DFT results

r²SCAN+SOC run on YZrCu2Ge2 (P-6m2, No. 187) finished: atomic volume = 18 Å³ per atom
r²SCAN+D3(BJ) run on KNaZn2P2 (P4mm, No. 99) finished: E_form = -0.5 eV/atom
PET-OMat-S (machine-learned potential) run on CdHg3STe3 (Amm2, No. 38) finished: atomic volume = 34 Å³ per atom
r2SCAN meta-GGA run on MgCdGe2P3As (P1, No. 1), +3% uniaxial strain along [010] finished: strain energy = 4.559 meV/atom, uniaxial stress (tension positive) = 2.187 GPa
optPBE-vdW run on Pt2CuIn (Cmmm, No. 65) finished: atomic volume = 16 Å³ per atom
DFT (PBEsol) run on LaZrPd2 (P4/mmm, No. 123) finished: atomic volume = 21 Å³ per atom
r2SCAN meta-GGA run on Pt2Zn5Au (I4/mmm, No. 139) finished: E_form = -0.4 eV/atom
DFT (PBEsol) run on CoPt3O6 (Cmmm, No. 65), at 4 GPa (remark: not the ground state) finished: net spin moment = 0.3 μ_B/atom
HISS+SOC run on SrCaAuBi (F-43m, No. 216) finished: calculated min. direct gap = 0.305 eV
PET-OMAD-S (machine-learned potential) run on CaMgPd2Ga2 (P-3m1, No. 164) (remark: without LO-TO splitting) finished: ω_max(Γ) = 264 cm-1
MACE-MPA-0 (machine-learned potential) run on Ti3N (P6322) finished: Voigt–Reuss–Hill shear modulus = 66.61 GPa, Hill Young's modulus E_H = 172.0 GPa, C11 = 219.4 GPa, C12 = 101.9 GPa, C13 = 80.14 GPa, C33 = 273.6 GPa
DFT (PBEsol) run on BaLuTe2 (P4/mmm) finished: bulk elastic modulus = 43 GPa
mBEEF run on Pb2CdSSe2 (Imm2, No. 44) finished: E_form = -0.5 eV/atom
r2SCAN meta-GGA run on BaSrY2Se6 (Cm, No. 8) finished: CBM effective mass = 1.50 mₑ
rSCAN run on MgAl2B6 (P6/mmm) finished: E_form = -0.2 eV/atom
HSE06+D3(BJ) run on Nb4C2SeSTe2 (Cm), +1.5% biaxial strain in the (100) plane finished: calculated energy band gap = 0.0 eV
HISS run on Ca2GeO4 (Fddd), on the lattice of Sr2GeO4 finished: calculated energy band gap = 5.7 eV
BEEF-vdW run on Cs2Rb2AuBr3 (Cmmm) finished: E_form = -1.6 eV/atom
HSE06 hybrid DFT run on Ti2NbIr (P4_2/mmc, No. 131) (remark: doubtful: it includes the strain energy of another functional's geometry) finished: E_form = -0.6 eV/atom
r2SCAN meta-GGA run on barium aluminum niobate (Ba2AlNbO6) (Fm-3m, No. 225), at 3 GPa finished: lattice parameter along the a axis = 7.932 Å, density = 6.529 g/cm³, average nearest-neighbour interatomic distance = 2.134 Å, minimum first-shell coordination distance d_min of Al = 1.960 Å, distance from aluminum to the furthest atom in its first coordination sphere = 1.960 Å, dilatation ΔV/V = -1.631 %
r2SCAN meta-GGA run on Sc4ZrO4 (I4/m), on the lattice of Sc4ZrN4 finished: bulk resistivity at room temperature = 95 μΩ-cm
r²SCAN+D3(BJ)-ATM run on K3BAs2 (C2/c, No. 15) finished: atomic volume = 30 Å³ per atom
DFT (PBEsol) run on molybdenum diarsenide (MoAs2) (C2/m, No. 12), -1.6% biaxial strain in the (001) plane finished: atomic volume = 16 Å³ per atom [experiment: unstrained MoAs2 (C2): volume = 16.77 Å³/atom (diffraction)]
r2SCAN meta-GGA run on Mg2SnGeN4 (Pmn2_1, No. 31), -1.5% uniaxial strain along [100], other dimensions held finished: calculated energy band gap = 2.0 eV
DFT (PBEsol) run on In3AlAs2Bi2 (P3m1, No. 156), on the lattice of In3AlAs2Sb2 finished: mean density of states in a window of roughly ±0.2 eV centred on E_F = 0.150 states/eV per atom
DFT-LDA run on Rb2BeO2 (I4/mmm, No. 139) finished: atomic volume = 19 Å³ per atom
HSE06 hybrid DFT run on CsIrTe2 (R-3m, No. 166), +0.75% uniaxial strain along [0001] finished: calculated min. direct gap = 1.623 eV
PET-OMat-S (machine-learned potential) run on Hg5S2Se2Te (I-4m2, No. 119) finished: atomic volume = 30 Å³ per atom
DFT (PBEsol) run on Cd2HgZn3Te6 (P3m1) (remark: without LO-TO splitting) finished: ω_max(Γ) = 191 cm-1
PBEsol+DMFT run on Zr2Nb (I4/mmm, No. 139) finished: largest long-lived d-shell local moment in the paramagnetic state = 0.241 μ_B, largest unscreened (instantaneous) d-shell local moment = 1.789 μ_B, quasiparticle mass enhancement = 1.073
rVV10 run on GaBr2I (P-1, No. 2), at 8 GPa (remark: without LO-TO splitting) finished: ω_max(Γ) = 309 cm-1
r2SCAN meta-GGA run on BaNi2Sn2O7 (I4/mmm, No. 139) (remark: not the ground state; without LO-TO splitting) finished: ω_max(Γ) = 729 cm-1